Crystal  Space group  System  Theory  Volume [Å^3/atom]  lab value
SnPb<sub>2</sub>Cl<sub>6</sub>  P2<sub>1</sub>2<sub>1</sub>2<sub>1</sub>  -  r2SCAN+rVV10  25.8  -
Th2CuSi3  P-6m2  -  PBEsol  19.6  -
CdPdRa  P-62m  -  PBE  29.4  -
In<sub>2</sub>Ti<sub>6</sub>H  P-3m1  -  r²SCAN  16.1  -
NiCs<sub>3</sub>H<sub>4</sub>F  P4/mmm  -  r2SCAN+rVV10  21.0  -
CuSr<sub>2</sub>Tl<sub>2</sub>O<sub>6</sub>  I4/mmm  -  r²SCAN  14.5  -
AlBa<sub>2</sub>Li<sub>6</sub>  P-3m1  -  r²SCAN  30.6  -
TiPdS<sub>2</sub>  P3m1  -  r2SCAN+rVV10  17.4  -
BiPdTh  P-62m  -  r2SCAN+rVV10  25.1  -
RhRbAs  P4/nmm  -  vdW-DF3-opt2  29.5  -
Ba<sub>3</sub>Ti<sub>3</sub>O<sub>12</sub>B<sub>2</sub>  Pmn2<sub>1</sub>  spin-restricted  r²SCAN  12.9  Ba3Ti3O12B2 (P-62m): volume 13.03 Å³/atom (diffraction)
RbK3S3Cl2  Pmn21  -  r2SCAN+rVV10  29.0  -